Mg4PdZn2 (R-3m, #166) was studied in PET-OMat-S (machine-learned potential), where its volume equals 19.0 Å³ per atom.
CoIr3Ge2 (P-6m2, #187) was studied in PBEsol, where its volume equals 13.6 Å³ per atom.
NbMoSiC3 (P3m1, #156) was studied in r2SCAN, where its volume equals 12.5 Å³ per atom.
Ca2Co3Au (R-3m) was studied in PBEsol, where its volume equals 16.2 Å³ per atom.
CaSrZn2Sn2 (P-3m1) was studied in PET-OMat-S (machine-learned potential), where its volume equals 26.7 Å³ per atom.
As measured, TiSi2 (Fddd) at ambient pressure has a volume of 14.14 Å³/atom (diffraction). C40 TiSi2 (P6222) (at 1.5 GPa) was studied in WC, where its volume equals 13.8 Å³ per atom.
Within r2SCAN+rVV10, RbAgF6 (R-3, #148) is found to have a volume of 14.7 Å³ per atom.
Within SCAN+rVV10, K2LaYO4 (P2/m, #10) is found to have a volume of 17.0 Å³ per atom.